DFT results

Task: estimate the rVV10 result for CO2 (P42/mnm) (at 6 GPa).
Answer: enthalpy relative to the Cmce structure -2.970 meV/atom

Q: What does optB86b-vdW give for Mo4 Nb2 Ta3 (P$\bar{3}$m1) (remark: doubtful: it includes the strain energy of another functional's geometry)?
A: The energy of formation is -0.1 eV per atom.

Task: estimate the r2SCAN result for Mn1 Ni2 Pt1 (P4/mmm).
Answer: lowest optical phonon at the zone centre (negative if imaginary) 157.6 cm⁻¹

Task: estimate the r2SCAN+D3(BJ) result for C$_{10}$H$_6$Cl$_2$N$_2$S$_2$ (P$\bar{1}$).
Answer: computed smallest direct gap 2.613 eV

Q: What does PBEsol give for Co4 Cu1 (I4/m)?
A: The energy of formation is 0.1 eV per atom.

Task: estimate the r2SCAN result for K2HfTaO6 (P4/mmm) (P4/mmm order with 33% unlike pairs).
Answer: density 6.587 g/cm³ and mean distance to the nearest neighbour 2.179 Å

Q: What does r2SCAN give for Heusler MnCo2Si (Fm-3m)?
A: The volume is 11 Å³ per atom.
Measurements on it find a volume of 11.09 Å³/atom (diffraction).

Q: What does r2SCAN give for bismuth(III) telluride (R$\bar{3}$m) (at 2 GPa)?
A: The change in volume is -3.975 %.